First-principles data

Compound; Space group; Case; measured; Functional; Result
LaH6P3O12; P3; Si at the P position, 1 of 9 replaced; -; hybrid DFT (HSE06); "a-axis lattice constant 6.835 angstrom; c lattice constant 6.129 angstrom; mean distance between the dopant and its 4 nearest neighbours 1.613 angstrom; volume change per atom 0.921 %"
In3GaP4; P-4m2; B at the Ga position, 1 of 4 replaced; In0.75Ga0.25P (P63mc): band gap = 1.6 eV (nanostructure, 10 K, photoluminescence assigned to band-to-band emission); hybrid DFT (HSE06); "calculated largest energy gap near the Fermi level 1.432 eV; calculated ε(lowest unoccupied) − ε(highest occupied) 1.432 eV"
NbCo2Ga; Fm-3m; In at the Ga position, 1 of 8 replaced; -; DFT (r2SCAN); "DOS near EF (about ±0.4 eV) 0.265 states/eV per atom; degree of spin polarisation around EF 70.17 %; net spin magnetization integrated over the cell 16 μ_B; largest atomic spin magnetic moment 1.176 μ_B"
MoSi2-type Cr2Al; -; Mo at the Cr position, 5.56% Mo substitution; -; DFT (PBEsol); DOS near EF (about ±0.4 eV) 0.775 states/eV per atom